{"formula": "Zr-Tc-Os compound Zr3TcOs2", "sg": "#164", "xc": "isotropic Eliashberg theory in r²SCAN", "isotropic Eliashberg T_c (r2SCAN) [K]": 0.0}
{"formula": "Sc2WAlC2 (scandium tungsten aluminum carbide)", "sg": "#194", "xc": "r²SCAN", "E_f [eV/atom]": -0.54}
{"formula": "CaGaSiH", "sg": "#156", "xc": "r²SCAN+rVV10", "ρ [g/cm³]": 3.43, "energy above the convex hull of competing phases [meV per atom]": 14, "cohesive energy (E_coh) [eV/atom]": 3.58}
{"formula": "CaMn2P2", "sg": "P-3m1", "xc": "r²SCAN", "max. atomic moment [μ_B]": 3.84, "μ_0M [T]": 0.00, "E(lowest non-FM order) − E(FM) [meV per magnetic atom]": -404.7, "experiment": "ordered moment 4.2 μB (single crystal, for Mn, 6 K, single-crystal neutron diffraction)"}
{"formula": "AlTaO4 (aluminum tantalum oxide)", "sg": "#109", "xc": "r²SCAN", "conduction-band density of states effective mass [m_0]": 1.59, "lightest principal electron mass [m_0]": 0.72, "largest principal value of the conduction-band effective mass tensor [m_0]": 2.45, "interband spacing to the next-higher band at the electron band edge [eV]": 0.76, "m*_DOS,h [m_0]": 1.80, "effective hole mass m_h* along the direction of smallest mass [m_0]": 1.65}
{"formula": "LuNiP (lutetium nickel phosphide)", "sg": "#187", "xc": "r²SCAN", "width of the photon-energy interval showing hyperbolic behaviour [eV]": 0.00, "metric chroma (C*)": 23, "L* value": 76, "CIE a*": -3, "CIELAB b*": 23, "smallest principal value of ħω_p [eV]": 4.22}
{"formula": "Sc-Pd-Be-Al compound ScPd2Be2Al", "sg": "#65", "xc": "r²SCAN", "calculated energy band gap [eV]": 0.00}
{"formula": "CaMnNiGe2 (calcium manganese nickel germanide)", "sg": "#129", "xc": "r²SCAN", "magnetization M [μ_B/atom]": 0.00}
{"formula": "Na2BaNb2O7 (sodium barium niobium oxide)", "sg": "#139", "xc": "r²SCAN", "E_f [eV/atom]": -2.82}
{"formula": "Pb2GeF6", "sg": "P31m", "xc": "r²SCAN", "ρ [g/cm³]": 6.92, "energy above the convex hull of competing phases [meV per atom]": 73, "cohesive energy (E_coh) [eV/atom]": 4.04}
{"formula": "rock-salt KBr", "sg": "Fm-3m", "xc": "r²SCAN+rVV10", "magnetization M [μ_B/atom]": 0.00}
{"formula": "ordered Na0.25Li0.75I", "sg": "#31", "xc": "r²SCAN", "E_f [eV/atom]": -1.39}